[DD-RSH-CAM] BiFeAl2O6 (space group R3), neutral O vacancy (3-fold site), 40-atom cell (remark: not the ground state; doubtful: a label or description may not fit the structure that was computed): computed largest spacing between adjacent energy levels near the Fermi level = 2.041 eV, computed gap between the highest occupied and lowest unoccupied levels = 2.041 eV, net μ_spin per cell = 18 μ_B, largest local magnetic moment (spin contribution) = 4.385 μ_B
[HSE06] tetragonal TlHg2LiS4 (space group I-42m), substitutional Sb impurity at the Hg site, 1 in 8: computed largest spacing between adjacent energy levels near the Fermi level = 0.719 eV, computed gap between the highest occupied and lowest unoccupied levels = 0.000 eV
[PBEsol] cubic SnTiBa2O6 (space group Fm-3m), substitutional Al impurity at the Sn site, 1 in 4: computed largest spacing between adjacent energy levels near the Fermi level = 2.920 eV, computed gap between the highest occupied and lowest unoccupied levels = 0.000 eV
[CAM-B3LYP+SOC] orthorhombic CdMgS2 (space group Pmmn): computed largest spacing between adjacent energy levels near the Fermi level = 4.842 eV, computed gap between the highest occupied and lowest unoccupied levels = 4.842 eV
[HSE06] rhombohedral potassium metathioborate (KBS2) (space group R-3c): computed largest spacing between adjacent energy levels near the Fermi level = 3.842 eV, computed gap between the highest occupied and lowest unoccupied levels = 3.842 eV
[HSE06] trigonal CdCuLaAs2 (space group P3m1): computed largest spacing between adjacent energy levels near the Fermi level = 0.533 eV, computed gap between the highest occupied and lowest unoccupied levels = 0.533 eV
[HSE06] monoclinic Al2Ga3P2As3 (space group Cm), substitutional Te impurity at the P site (site 1 of 2), 1 in 6: computed largest spacing between adjacent energy levels near the Fermi level = 2.038 eV, computed gap between the highest occupied and lowest unoccupied levels = 0.000 eV
[DD-PBE0] orthorhombic sodium peroxide (NaO) (space group Cmce), neutral Na-site vacancy, 32-atom cell: computed largest spacing between adjacent energy levels near the Fermi level = 4.332 eV, computed gap between the highest occupied and lowest unoccupied levels = 1.713 eV, net μ_spin per cell = 1 μ_B, largest local magnetic moment (spin contribution) = 0.231 μ_B
[MS0] tetragonal silver indium selenide, substitutional Nb impurity at the In site, 1 in 8: computed largest spacing between adjacent energy levels near the Fermi level = 0.358 eV, computed gap between the highest occupied and lowest unoccupied levels = 0.000 eV [experimental value: undoped AgInSe2 (chalcopyrite, I-42d): band gap 1.24 eV (direct)]
[HSE06] θ-alumina, substitutional Cr impurity at the Al site (6-fold site), 1 in 12: computed largest spacing between adjacent energy levels near the Fermi level = 5.577 eV, computed gap between the highest occupied and lowest unoccupied levels = 5.577 eV, net μ_spin per cell = 3 μ_B [experimental value: undoped Al2O3 (θ, C2/m): band gap 7.4 eV]
[HSE06] rhombohedral lanthanum aluminate, substitutional Pd impurity at the Al site, 1 in 8 (remark: doubtful): computed largest spacing between adjacent energy levels near the Fermi level = 1.641 eV [experimental value: undoped LaAlO3 (R-3c): band gap 5.6 eV (single crystal, optical measurement)]
[HSE06] rhombohedral Be2FrBO3F2 (space group R32), substitutional N impurity at the O site, 1 in 12 (remark: doubtful): computed largest spacing between adjacent energy levels near the Fermi level = 3.766 eV